First-principles data

Calculations on ZrV₂IrSi₄ in Pm, #6 (in the unit cell of ZrTa₂IrSi₄) with DFT-PBE yield a D(E) averaged from about 0.2 eV below to about 0.2 eV above EF of 0.685 states/eV per atom.
With DFT-PBEsol, we obtain for ScTaAl₂ in Pmn2₁, #31 a D(E) averaged from about 0.4 eV below to about 0.4 eV above EF of 0.656 states/eV per atom.
With DFT-PBE, we obtain for SnGeSi in Imm2 (-0.8% biaxial strain in the (100) plane) a D(E) averaged from about 0.2 eV below to about 0.2 eV above EF of 0.069 states/eV per atom, a strain energy Es of 1.254 meV/atom and a mean biaxial stress (tension positive) of -0.975 GPa.
Calculations on Ti₂Te₃ in P3̄1c, #163 (+0.8% axial strain in the [0001] direction) with DFT-PBEsol yield a cell volume per atom of 23.8 Å3/atom.
Calculations on hexagonal close-packed Os with DFT (r2SCAN) (remark: without LO-TO splitting) yield an ω_max(Γ) of 219 1/cm.
With DFT-PBEsol, we obtain for CeC₃O₆H₃ in R3m, #160 (+2% equibiaxial strain in (0001), other strain components zero) a magnetic moment per atom of 0.08 Bohr magnetons per atom.
Calculations on rock-salt LaTe in Fm-3m with DFT-PBE yield a single-crystal elastic constant C44 of 6.75 GPa and a Poisson's ratio (Voigt–Reuss–Hill average) of 0.341.
With DFT-PBE, we obtain for Sr₂ZrTiO₆ in P4/mbm, #127 (remark: doubtful) a directional harmonic mean hole mass ⟨1/mh*⟩⁻¹ of 1.775 m_0.
Calculations on ordered Ge₀.₈₇₅Si₀.₁₂₅ in P3m1, #156 with revPBE (remark: doubtful: it includes the strain energy of another functional's geometry) yield a formation energy per atom of 0.03 eV/atom.
With DFT-PBEsol, we obtain for CuGaS2 in P3m1 (remark: doubtful) a nearest-neighbor distance averaged over all atoms of 2.229 Å and a minimum first-shell distance around S of 2.201 Å.
Calculations on CaSn in Cmcm, #63 (-2% axial strain in the [001] direction) with DFT-PBE yield a unit cell dimension a of 4.844 Å, a unit-cell edge length b of 11.66 Å, a length of lattice vector c of 4.303 Å, a mass per unit volume of 4.340 g/cm^3, a nearest-neighbor distance averaged over all atoms of 3.098 Å and a minimum first-shell distance around Ca of 3.262 Å. Experimentally, CaSn (base-centered orthorhombic Cmcm) has a = 4.81, b = 11.54, c = 4.35 Å (single crystal, single-crystal X-ray diffraction, on the paper's own axes).
Calculations on CaF2-type PtAl₂ with DFT-PBE yield a D(E) averaged from about 0.2 eV below to about 0.2 eV above EF of 0.393 states/eV per atom and a mean magnitude of the group velocity on the Fermi surface of 9.914 10⁵ m/s.
Calculations on Mg₂SiO₄ in C2/m, #12 (external pressure of 7.5 GPa) with DFT-PBE yield an enthalpy difference with respect to the Pnma structure of 237.4 meV/atom.
With HSE03, we obtain for Sc4GaN5 in Immm a computed smallest direct gap of 1.716 eV.
Calculations on NbO2 in Fm-3m (at 6 GPa) with MACE-MPA-0 (machine-learned potential) (remark: without LO-TO splitting) yield an ω_max(Γ) of 436 1/cm.
Calculations on InAl3Sb4 in R3m with HSEsol yield a computed Eg of 1.41 eV.